First-principles data

At the r2SCAN meta-GGA level, SrNi7Al8 (space group R3m) shows a mean atomic volume of 14 Å³/atom.

At the r2SCAN meta-GGA level, ScCu14Al (space group Pmm2) shows a mean atomic volume of 12 Å³/atom.

At the r2SCAN meta-GGA level, SiO2 (space group C2/m) shows a mean atomic volume of 20 Å³/atom. In the lab, SiO2 (C2/m) shows a volume of 19.52 Å³/atom (340 K, diffraction).

At the r2SCANh level, Mg23GeN16 (space group P1) shows a mean atomic volume of 12 Å³/atom.